Formula  Symmetry  Functional  Volume [Å³ per atom]  measured
BPSe4  I222  rev-vdW-DF2  24.8  -
Mg2PdZn  Fm-3m  DFT (PBEsol)  16.2  -
Cu3PaS4  P-43m  DFT (r2SCAN)  23.4  -
Bi2O2S  Pnnm  DFT (r2SCAN)  18.1  -
YRu2As2  I4/mmm  r2SCAN+rVV10  17.3  -
SrTl3  Pm-3m  DFT (PBE)  31.5  -
KBr2Cl  P4/mmm  r2SCAN+rVV10  37.9  -
TlIr2O4  P2/m  vdW-DF3-opt2  15.5  -
RhWO4  Cmmm  r2SCAN+U  10.9  -
BaAu  Pnma  DFT (r2SCAN)  33.5  volume 32.83 Å³/atom (diffraction)
TlCl  I41/amd  r2SCAN+rVV10  29.7  TlCl (Pm-3m): volume 29.68 Å³/atom (diffraction)
Cs2MgH4  I4/mmm  r2SCAN+rVV10  18.9  Cs2MgH4 (Pnma): volume 23.59 Å³/atom (diffraction)
Mg2GePCl5  P3m1  r2SCAN+rVV10  22.8  -
TaHgPbSb  P4/nmm  DFT (r2SCAN)  24.9  -
SrBi2O2F4  I4/mmm  DFT (PBEsol)  15.3  -
BiAsTeSe2  R3m  rev-vdW-DF2  27.7  -
Sr2PtAs  Fm-3m  DFT (r2SCAN)  25.9  -
Hf3F11  C2  DFT (r2SCAN)  12.7  -
ZrRhSb  F-43m  r2SCAN+rVV10  20.6  -
Y4RuGa  P21/m  DFT (r2SCAN)  25.1  -
CsRh2As2  I4/mmm  DFT (PBEsol)  23.1  -
AgTmGe2S4  Pm  r2SCAN+rVV10  20.6  -
LiThCuP2  Pnma  DFT-LDA  16.7  -
CaZr2N3  P-3m1  DFT (r2SCAN)  12.8  -